DFT results

Formula; Space group; System; Theory; Remark; Result; experiment
Ga4AlAs5; I-4, #82; lead-on-aluminum substitution, 1 in every 4 substituted; r2SCAN; -; "cell length a 9.029 Å; c 5.721 Å; mean dopant–neighbour distance over the 4 closest atoms 2.732 Å; per-atom volume change ΔV/V_0 2.473 %"; -
nickel chloride; P2_1/c, #14; -; r2SCAN+rVV10; -; "cell length a 5.302 Å; b lattice parameter 3.851 Å; c 5.947 Å; crystallographic density D_x 3.592 g/cc; average nearest-neighbor distance 2.186 Å; average distance from Cl to its 2 nearest neighbors 2.188 Å"; NiCl2 (hexagonal, R-3m): density 3.55 g/cm³ (298 K)
Cs3H2F; Immm, #71; -; r2SCAN; -; "cell length a 4.389 Å; b lattice parameter 6.225 Å; c 13.26 Å"; -
CrMnSe4; -; two-dimensional (2D) nanosheet; r2SCAN; -; "cell length a 3.486 Å; b lattice parameter 6.022 Å; vertical distance between the top and bottom atoms 2.948 Å"; -
Yb2CdS4; I4_1/amd, #141; indium-on-cadmium substitution, 1 in every 4 substituted; r2SCAN; -; "cell length a 7.864 Å; c 11.13 Å; mean dopant–neighbour distance over the 4 closest atoms 2.489 Å; per-atom volume change ΔV/V_0 0.086 %"; -
keatite (silica); -; -; HSE06; -; cell length a 7.505 Å; a = 7.456, c = 8.604 Å (keatite, tetragonal)
MgW4Ir5; P4/mmm; -; r2SCAN; -; "cell length a 2.789 Å; c 19.16 Å; crystallographic density D_x 19.17 g/cc; average nearest-neighbor distance 2.725 Å; shortest interatomic distance 2.674 Å"; -
RuPt; C2/m, #12; -; r2SCAN; -; "cell length a 4.709 Å; b lattice parameter 2.721 Å; c 9.155 Å"; -
Sc4Al4SO11; P1; middle pair; HSE06; -; "cell length a 7.385 Å; b lattice parameter 7.315 Å; c 7.418 Å; d_min(S–S) 3.800 Å"; -
Co5Ni2Ge4; P3m1, #156; platinum-on-cobalt substitution (next to 7 Co, 6 Ge and 1 Ni), 1 in every 15 substituted; r2SCAN; -; "cell length a 3.969 Å; c 9.919 Å; mean dopant–neighbour distance over the 14 closest atoms 2.658 Å; per-atom volume change ΔV/V_0 0.813 %"; -
Ga3Al4P2As5; I-4m2, #119; -; r2SCAN; -; "cell length a 3.971 Å; c 39.28 Å"; -
InAlSe2; R3m; -; PBEsol; -; "cell length a 3.713 Å; c 22.68 Å"; -
Al3P2As; Cmc2_1, #36; tin-on-aluminum substitution (site 2 of 3), 1 in every 36 substituted; r2SCAN; -; "cell length a 3.935 Å; b lattice parameter 20.35 Å; c 6.434 Å; mean dopant–neighbour distance over the 4 closest atoms 2.606 Å; per-atom volume change ΔV/V_0 0.765 %"; -
L12 FePt3; Pm-3m, #221; scandium-on-platinum substitution, x_Sc = 8.33%; r2SCAN; not the ground state; "cell length a 3.907 Å; mean dopant–neighbour distance over the 12 closest atoms 2.782 Å; per-atom volume change ΔV/V_0 1.294 %"; -
TiNbC2; P4/mmm, #123; -; r2SCAN; -; "cell length a 3.123 Å; c 4.408 Å"; -
Pb2Ti4O9F2; C2/m, #12; -; r2SCAN; -; "cell length a 14.77 Å; b lattice parameter 3.819 Å; c 10.27 Å"; a = 14.63, b = 3.83 Å (powder, synchrotron X-ray Rietveld refinement, on the paper's own axes)